Calculated properties

* W2MoSi6 [Fmmm], neutral Si-on-W antisite, 27-atom cell, from the pure elements: PET-OMAD-S (machine-learned potential) energy of formation 4.07 eV
* Au2S3(010) [Fdd2, orthorhombic], slab thickness = 3.6 Å: PBE+D3 electron affinity (EA) 5.78 eV
* MgZnF4 [Cmmm], (100) surface, 10.1 Å film: GGA-PBE electron affinity (EA) 4.65 eV
* Ni2GeSi [P21], (100) surface, 4.6 Å film: DFT-LDA DOS near E_F (about ±0.2 eV) 0.409 states/eV per atom
* GdPt3(111) [Pm-3m, cubic], slab thickness = 7.1 Å: r2SCAN meta-GGA DOS near E_F (about ±0.2 eV) 0.786 states/eV per atom, spin polarization P close to the Fermi level 9.25 %, largest local spin magnetic moment μ_spin 7.046 Bohr magnetons
* InAl4P3As2 [R3m], neutral Al-on-P antisite (next to 3 Al and 1 In), 40-atom cell, from the pure elements: revTPSS (remark: doubtful: it includes the strain energy of another functional's geometry) energy of formation 3.66 eV
* rock-salt YN [Fm-3m]: GGA-PBEsol atomic volume 14.3 Å³ per atom; vs expt.: volume = 14.50 Å³/atom (diffraction)
* Re2MoO9 [Cmmm], N substituting for O (site 4 of 4), 1 in 18: GGA-PBEsol length of lattice vector a 7.342 Å, length of lattice vector b 12.82 Å, cell length c 3.782 Å, doped-site bond distance d_avg, averaged over the 2 nearest neighbours 1.857 Å, relative change in mean atomic volume 0.552 %